In the lab, ZnSe (F-43m) shows an electronic permittivity of 5.9 and a refractive index of 2.42 (at 7000 nm). Within DFT-r2SCAN, ZnSe (zinc selenide) is found to have an electronic permittivity of 6.41, an ionic permittivity of 3.06, a refractive index of 2.53, a birefringence of 0.000, a reflectance below the gap of 0.188 and an electronic polarisability of 6.98 Å³ per formula unit.
YbCl2 (Pbca) was studied in DFT-r2SCAN, where its mean on site force constant (Yb) equals 78 N/m and its mean on site force constant (Cl) equals 62 N/m.